Computed values

At the SevenNet-0 (machine-learned potential) level, double perovskite Ba2NdNbO6 shows a volume of 16.4 Å^3/atom. As measured, it has a volume of 15.69 Å³/atom (diffraction).

According to PBE+D3(BJ), 1T-PtSe2 (P-3m1) (+1.5% shear strain between [1-100] and [0001]) has a calculated electronic band gap of 0.00 eV. When PtSe2 (1T, P-3m1) is measured, the band gap is 0.62 eV (film, bilayer, scanning tunneling spectroscopy).

At the DFT (LDA) level, ordered Ge0.5Si0.5O2 (C2) (+2.4% (001) biaxial strain, out-of-plane dimension fixed) shows an average electron effective mass of 1.07 m₀.

At the DFT-PBEsol level, Pb2CoZnO4 (P4/mmm) shows a crystal density of 8.515 g/cm³, an average distance from each atom to its closest neighbor of 2.032 Å, a cell parameter a of 3.852 Å, a c-axis lattice parameter of 7.923 Å and an avg. NN distance at the Zn site (2 neighbors) of 1.786 Å.